First-principles data

compound, symmetry, case, theory, volume [Å³/atom], observed
hexagonal CoHf6S2, P-62m, -, DFT (LDA), 16.6, -
tetragonal CrCs2F2I4, I4/mmm, -, DFT-r2SCAN, 38.1, -
TaNb4N5, R-3m, at 3 GPa, DFT-PBEsol, 10.4, -
hexagonal Eu3Hg3Nd4, P63mc, -, PBE+U, 34.4, -
trigonal Al6Cu3Pt, P3m1, -1.2% biaxial strain in the (0001) plane, EAM (force field), 15.8, -
Sn2SBr2, R-3m, -, BEEF-vdW, 32.7, -
β-lutetium pyrosilicate, -, at 3 GPa, r²SCAN+D3(BJ)-ATM, 12.2, "Lu2Si2O7 (C2/m) at ambient pressure: volume 12.51 Å³/atom (293 K, diffraction)"
tetragonal NbRu3VW, P4mm, -, MACE-MPA-0 (machine-learned potential), 15.0, -
Sr3Pb3N2Bi2, P-3m1, -, DFT-r2SCAN, 28.3, -
trigonal Co3Cu5Pt4, P3m1, +1.5% uniaxial strain along [11-20], DFT-PBEsol, 12.8, -
triclinic C4Cl4S3, P-1, -0.75% biaxial strain in the (001) plane, r²SCAN+D3(BJ), 20.5, "unstrained C4Cl4S3 (P-1): volume 21.18 Å³/atom (180 K, diffraction)"
monoclinic Ba2Lu2O5, C2/m, -, MACE-MPA-0 (machine-learned potential), 18.3, -
cubic F6GaW, F-43m, -, r²SCAN+SOC, 18.2, -
MgIrNiGa, F-43m, -, HSEsol, 13.1, -
orthorhombic Hf2Ir6Sc3Ta, Cmmm, -, BEEF-vdW, 17.1, -
Ba2SrWO6, C2/m, -, DFT-PBEsol, 15.6, -
ScSe4, P4/mcc, -, DFT-r2SCAN, 24.2, -
CHN5O3, Cc, -0.8% uniaxial strain along [001], rVV10, 10.9, "unstrained CHN5O3 (Cc): volume 11.22 Å³/atom (173 K, diffraction)"
trigonal AlCTiW, P-3m1, -, PET-OMat-S (machine-learned potential), 13.7, -
hexagonal AlCW2, P63/mmc, -, SevenNet-0 (machine-learned potential), 13.4, -
tetragonal mercurous iodide, I4/mmm, -2% biaxial strain in the (001) plane, rev-vdW-DF2, 34.3, unstrained HgI (I4/mmm): volume 35.39 Å³/atom (diffraction)
tetragonal ordered InP0.4As0.6, I-4m2, -0.8% biaxial strain in the (110) plane, SOGGA11, 27.7, -
tetragonal strontium zirconate, -, -, PET-MAD-S 1.6 (machine-learned potential), 13.9, SrZrO3 (Pnma): volume 13.79 Å³/atom (diffraction)
triclinic O2S2Sb4SeTe, P-1, P-1 order with 100% unlike pairs, r²SCAN+D3(BJ), 23.7, -
orthorhombic CuIr4Ni3, Fmm2, -, DFT-PBEsol, 12.6, -
NiAs-type barium oxide, P63/mmc, -1% biaxial strain in the (10-10) plane, r²SCAN+D4, 20.1, -
rhombohedral Mn3Te8V, R-3m, -, rev-vdW-DF2, 25.8, -
monoclinic bismuth phosphide, C2/m, at 0.5 GPa, DFT-PBEsol, 27.1, -
Ta4InGa, C2/m, -, DFT-r2SCAN, 18.1, -
hexagonal AuIn4La12Pd, P-62m, -, r²SCAN+rVV10, 31.3, -
TiS, I41md, -, DFT-r2SCAN, 14.8, TiS (R-3m): volume 14.86 Å³/atom (diffraction)
Pb5SnSTeSe4, Cm, -, MACE-MPA-0 (machine-learned potential), 30.4, -